Simulation summary

LiBa2RuO6 (space group Fm-3m), (110) surface, 8.5 Å film | SevenNet-0 (machine-learned potential) | surface energy 0.54 J/m2
CdI2-type PtO₂ | HSE06 | theoretical band gap 2.89 eV [measured: PtO2 (P-3m1): band gap 1.8 eV (nanostructure, quoted from Jin et al.)]